Calculated properties

WMoS3Se (Cm), sheet, 2L | HSE06@PBE | calculated smallest direct gap: 1.840 eV
AlIn3P2AsSb (Pmm2) | PET-OMat-S (machine-learned potential) | longitudinal speed of sound in a polycrystal: 4.415 km/s | transverse speed of sound in a polycrystal: 2.475 km/s | elastic Debye temperature: 270.0 K
WMoS4 (P-6m2) | rVV10 | lattice constant a: 3.214 Å | lattice constant c: 12.45 Å
cubic boron monophosphide, (110) surface plane, 14.4 Å slab | PBE | electron affinity: 4.91 eV
Zr3GeO8 (I-42m), Ta substituting for Zr (4-fold site), 1 in 6 | WC (remark: doubtful: it includes the strain energy of another functional's geometry) | substitution energy: 3.28 eV
pyrite-type platinum diantimonide, neutral Pt vacancy (VPt), 24-atom host supercell, Pt-rich regime | r2SCAN | formation energy: 3.74 eV
Ni2GeSi (P21/m), (010) surface, 6.8 Å film | LDA | density of states within about 0.2 eV of the Fermi level: 0.444 states/eV per atom
GaAlP2 (Cm), Zn substituting for Ga (site 2 of 2), 25% Zn | PBE | lattice constant a: 14.45 Å | lattice constant b: 3.880 Å | lattice constant c: 6.700 Å | mean distance from the doped site to its 4 nearest neighbours: 2.375 Å | change in volume per atom: -0.333 %
Pd12ZrGe2Si3 (P-6) | PBEsol | calculated band gap: 0.00 eV
MgTaNbO6 (P-42_1m), (100) surface plane, 9.5 Å slab | r2SCAN | ionization energy: 8.30 eV
MgYAg (P31m), Au substituting for Ag (AuAg) (9-fold site), substitution level 1/9 | r2SCAN | density of states within about 0.4 eV of the Fermi level: 0.784 states/eV per atom
bcc tantalum metal, (110) surface plane, 11.6 Å slab | LDA (VWN) (remark: doubtful: it includes the strain energy of another functional's geometry) | surface energy: 2.66 J/m2; vs experiment: Ta (Im-3m): mean surface energy 2.5 J/m² (at the melting point)
MoSSe (P63mc), sheet, 1 layer | r2SCAN (remark: doubtful) | electron affinity: 3.70 eV
lithium zinc antimonide (LiZnSb) (F-43m) | PET-MAD-S 1.6 (machine-learned potential) | volume: 21.1 Å³/atom
beta-GaSe (P63/mmc), sheet, 2 layers | rev-vdW-DF2 | ionization energy: 5.68 eV; vs experiment: GaSe (P-6m2): ionisation energy 5.4 eV (ultraviolet photoemission in ultrahigh vacuum)
SnPbSi4C5Ge (Cm) | RPBE (remark: doubtful: it includes the strain energy of another functional's geometry) | energy of mixing from Sn2Si4C5Ge and Pb2Si4C5Ge in the Cm structure: 74.81 meV/atom